Computed values

F2Hg in No. 225 was studied in optB86b-vdW, where its volume equals 14 A^3/atom. In experiments on it, the volume is 14.17 Å³/atom (diffraction).
Within rVV10, PtHg2 in P4/mmm is found to have a ΔH_f of 0.0 eV/atom. Measurements on PtHg2 (P4/mmm) find a formation enthalpy of -5.5 kcal/mol.
Heusler Mn2VAl in Fm-3m was studied in optB88-vdW, where its a equals 5.794 angstrom. As measured, it has a = 5.932 Å (L2_1).
Within revPBE+D3, BNi2 in No. 140 is found to have an a of 4.912 angstrom and a unit-cell edge length c of 4.184 angstrom. As measured, BNi2 (I4/mcm) has a = 4.991, c = 4.247 Å (C16).
Br9Rb3Sb2 in No. 164 (at the r2SCAN+rVV10 geometry) was studied in r2SCAN0, where its theoretical band-gap energy equals 3.1 eV. As measured, Br9Rb3Sb2 (P-3m1) has an optical gap of 2.48 eV (at an unstated temperature).
Within r2SCAN+rVV10, K3SmAs2S8 in C2/c is found to have a volume of 27 A^3/atom. Measurements on it find a volume of 27.49 Å³/atom (220 K, diffraction).
Within BLYP, C15 YFe2 in Fd-3m is found to have a site-resolved spin magnetic moment of Y of 0.30 μB and a site-resolved spin magnetic moment of Fe of 1.99 μB. Experimentally, YFe2 (Fd-3m) has an ordered moment of 1.77 μB (MgCu2 type, for Fe).
Within HSEsol, F12H24N6O12S3Sb4 in No. 143 is found to have a high-frequency dielectric constant ε_∞ of 2.45.
Within PBEsol, farringtonite Mg3O8P2 is found to have an a of 5.095 angstrom, a b-axis length of 8.255 angstrom, a unit-cell edge length c of 8.875 angstrom and a β of 120.90 deg. Measurements on Mg3O8P2 (P21/c) find a = 5.079 Å (298 K, powder XRD, on the paper's own axes).
NaO10Te4Y in No. 133 was studied in PBEsol, where its volume equals 17 A^3/atom. Experimentally, it has a volume of 16.82 Å³/atom (298 K, diffraction).
1T-Se2Ti was studied in HSE06+D3, where its a equals 3.469 angstrom and its unit-cell edge length c equals 5.815 angstrom. In experiments on Se2Ti (P-3m1), a = 3.53 Å (hexagonal).
perovskite CoF3Rb was studied in r2SCAN+U (remark: in its own antiferromagnetic order), where its net magnetic moment μ equals 0.0 μ_B/atom.
hambergite (BBe2HO4) was studied in HSEsol, where its ΔH_f equals -2.5 eV/atom.
NaCl-type BaS was studied in r²SCAN, where its volume equals 33 A^3/atom. In experiments on it, the volume is 32.58 Å³/atom (diffraction).
LiN3 in No. 12 was studied in MS2, where its volume equals 11 A^3/atom.
Within SCAN, CaO5SiSn in No. 15 is found to have an a of 6.677 angstrom, a b-axis length of 8.887 angstrom, a unit-cell edge length c of 7.159 angstrom and a β of 113.49 deg. Experiment gives CaO5SiSn (C2/c) a = 6.668 Å (X-ray diffraction, on the paper's own axes).